Compound  Space group  System  experiment  Method  Remark  Result
CoB (cobalt monoboride)  Pnma  -  -  r2SCAN  -  softest optical mode frequency at q = 0 (negative if unstable) 201.5 cm⁻¹
TaPt2SSe5  P3m1  -1.6% biaxial strain in the (0001) plane  -  HSE06+D3(BJ)  -  volume per atom 19.5 Å³ per atom
SnGeSb2S5  R3m  -  -  LDA  doubtful: the gap is so narrow that the bands may be crossed or inverted  calculated energy gap 0.02 eV
Rh2CoSb  I4/mmm  -  -  HSE06  -  calculated energy gap 0.00 eV
BaSrCu2S2F2  P4mm  +2.4% shear deformation between [110] and [001]  -  r2SCAN+D4  -  calculated lowest direct band-gap energy E_dir 2.026 eV
FrRbK2OCl2  I4mm  -  -  r2SCAN  -  volume per atom 32.8 Å³ per atom
TaAgGa2  P4/mmm  -  -  r2SCAN  -  calculated energy gap 0.00 eV
BaSrSnGe  Amm2  -  -  r2SCAN  -  electronic density of states near the Fermi level (within about 0.2 eV) 0.303 states/eV per atom; ⟨v_F⟩ 4.214 10⁵ m/s; free-carrier plasma energy averaged over all directions 2.224 eV; ρ_0λ averaged over transport directions 51.25 10⁻¹⁶ Ω m²
Pb2SrS3  P-3m1  -  -  PBEsol  -  volume per atom 26.1 Å³ per atom
BeZn4S4Te  R3m  -  -  PBEsol  -  calculated energy gap 0.29 eV
MgGeO3 (magnesium metagermanate)  P21/m  -  MgGeO3 (C2/c): volume 10.88 Å³/atom (293 K, diffraction)  LDA  -  volume per atom 11.6 Å³ per atom
Rb3TeF  Pm-3m  -  -  HSE06  -  calculated lowest direct band-gap energy E_dir 2.973 eV
Ga4TeSeS2  Cm  -  -  PET-OMat-S+D3(BJ) (machine-learned potential)  -  bulk modulus B 29 GPa
LuScTi4Co6  I4/mmm  pressurized to 5 GPa  -  PBEsol  -  volume per atom 13.2 Å³ per atom
Al4CN2O  I-42m  at 3 GPa  -  r2SCAN  -  calculated energy gap 2.47 eV
Cd2Si2P3Bi  C2  -  -  r2SCAN  -  volume per atom 23.8 Å³ per atom